Simulation summary

## MgFe6As4 (magnesium iron arsenide) in #187
DFT-PBEsol results
energy of formation: -0.23 eV per atom

## Ag2SnSe2Te in #36, at 1 GPa
DFT-HSE06 results
lattice constant a: 12.84 Å
lattice constant b: 7.584 Å
lattice constant c: 7.229 Å
density: 5.851 g/cm³
mean distance to the nearest neighbour: 2.593 Å
shortest distance from Ag to its first shell of neighbours: 2.633 Å

## C2H5Cl in P21/c, at 3 GPa
SevenNet-0+D3(BJ) (machine-learned potential) results
volume: 8.3 Å³ per atom
experiment: C2H5Cl (P21/c) at ambient pressure: volume 10.85 Å³/atom (100 K, diffraction)

## CaIn3 in Pm-3m
DFT-PBEsol results
energy of formation: -0.36 eV per atom

## Mn-Co-Pt-Ni compound Mn4CoPtNi4 in #83
DFT-PBEsol results
remark: not the ground state
elastic constant C11: 263.0 GPa
elastic constant C12: 105.3 GPa
elastic constant C13: 149.7 GPa
elastic constant C33: 297.5 GPa
elastic constant C44: 125.1 GPa
Poisson's ratio (Hill average): 0.281

## CaAu5Pb2 in Immm
MACE-MPA-0 (machine-learned potential) results
energy of formation: -0.26 eV per atom

## LaMnRuP2 (lanthanum manganese ruthenium phosphide) in #22
DFT-PBEsol results
density of states within about 0.4 eV of the Fermi level: 0.607 states/eV per atom
energy relative to the I-4m2 order: -19.19 meV/atom

## InGaAl8As4P6 in #6, +0.75% biaxial strain parallel to (001)
GW (G₀W₀@PBEsol) results
theoretical smallest direct gap: 1.937 eV

## V12Ga2SiGe in Fm-3
DFT-PBEsol results
density of states within about 0.4 eV of the Fermi level: 1.338 states/eV per atom

## AgCu8 in C2/m
DFT-PBEsol results
remark: doubtful: the k-mesh, or the interpolation on it, may be too coarse
density of states within about 0.2 eV of the Fermi level: 0.310 states/eV per atom

## Mg2PbF6 in P-31m
DFT-HSE06 results
volume: 14.1 Å³ per atom

## Ba2CoAgN in P4/mmm
PET-OMat-S (machine-learned potential) results
elastic constant C44: 18.86 GPa
Poisson's ratio (Hill average): 0.301
longitudinal speed of sound in a polycrystal: 3.838 km/s
transverse speed of sound in a polycrystal: 2.046 km/s
elastic Debye temperature: 234.4 K

## Ga4Se3S in #186, +1.2% axial strain in the [1-100] direction
DFT-r2SCAN results
remark: doubtful
mean electron mass: 0.18 electron masses

## GeH3Cl in Cmc21, at 4 GPa
r²SCAN+D3(BJ) results
volume: 12.7 Å³ per atom

## ScZrP2 (scandium zirconium phosphide) in #123
DFT-PBEsol results
theoretical band gap: 0.00 eV

## RbCrSe2 (rubidium chromium selenide) in #166, ↑↓↑↓ spin order
DFT-r2SCAN results
net moment: 0.00 μB per atom

## Zr-W compound Zr5W2 in #166
DFT-HSE06 results
energy of formation: 0.22 eV per atom

## PbSn2Mg2Te5 (lead tin magnesium telluride) in #107
DFT-r2SCAN results
mean electron mass: 0.26 electron masses

## Mn2Co3Si (manganese cobalt silicide) in #194
DFT-PBEsol results
density of states within about 0.4 eV of the Fermi level: 1.223 states/eV per atom
spin polarisation near the Fermi level: -21.66 %
shear modulus (Hill average): 74.97 GPa
Young's modulus (Hill average): 196.6 GPa
elastic constant C11: 282.6 GPa
elastic constant C12: 142.4 GPa

## Fe3SnSe2 (iron tin selenide) in #194
rVV10 results
shear modulus (Hill average): 19.96 GPa
Young's modulus (Hill average): 53.18 GPa
elastic constant C11: 139.8 GPa
elastic constant C12: 98.06 GPa
elastic constant C13: 13.59 GPa
elastic constant C33: 50.48 GPa

## BiPO4 in Cmcm
DFT-PBEsol results
volume: 14.3 Å³ per atom
experiment: BiPO4 (P21/m): volume 13.44 Å³/atom (diffraction)

## CrRuP (chromium ruthenium phosphide) in #62, +0.8% biaxial strain parallel to (001)
HLE16 results
largest spin moment on one atom: 4.005 μB

## Mn-Fe-Co-Ni compound Mn3FeCo2Ni6 in #25
DFT-PBEsol results
lattice constant a: 3.544 Å
lattice constant b: 4.903 Å
lattice constant c: 7.401 Å
density: 8.918 g/cm³
mean distance to the nearest neighbour: 2.425 Å
shortest distance from Co to its first shell of neighbours: 2.384 Å

## Hf2Zr5C3N4 in #160
DFT-r2SCAN results
lattice constant a: 3.269 Å
lattice constant c: 56.06 Å
density: 8.693 g/cm³
mean distance to the nearest neighbour: 2.291 Å
shortest distance from Zr to its first shell of neighbours: 2.283 Å
longest distance from Zr to its first shell of neighbours: 2.365 Å

## Co-Pd-Pt-Ni compound CoPdPt6Ni6 in #8
DFT-PBEsol results
net moment: 0.57 μB per atom

## C8H18N2Te4 in C2/m, at 2 GPa
TASK results
hole mass (harmonic mean over directions): 4.402 m_e

## Ti-W-Ru-Co compound Ti3WRu3Co in #99
CHGNet 0.3.0 (machine-learned potential) results
bulk modulus: 203 GPa

## Ba2Ag4CuGe3 (barium silver copper germanide) in #115, +1.5% biaxial strain parallel to (001)
SCAN results
remark: doubtful
density of states within about 0.2 eV of the Fermi level: 0.386 states/eV per atom

## β-RbCrCl3 in C2/m
rev-vdW-DF2 results
theoretical band gap: 0.25 eV

## HgCd4S2Te3 in #160
PET-OMAD-S (machine-learned potential) results
remark: without LO-TO splitting
top optical phonon: 274 cm⁻¹

## Xe in Im-3m, at 1 GPa
DFT (LDA) results
onset of strong absorption (10 per μm): 6.603 eV
reflectance at 589 nm: 6.596 %
refractive index at 589 nm: 1.691
extinction coefficient at 589 nm: 0.000
refractive index at 193 nm: 2.150
extinction coefficient at 193 nm: 0.131
experiment: Xe (solid, Fm-3m) at ambient pressure: refractive index 1.443 (at 546.1 nm, solid at the triple point)

## In2SeS in R3m
r²SCAN+D3(BJ) results
lattice constant a: 3.948 Å
lattice constant c: 24.86 Å
density: 5.058 g/cm³
mean distance to the nearest neighbour: 2.583 Å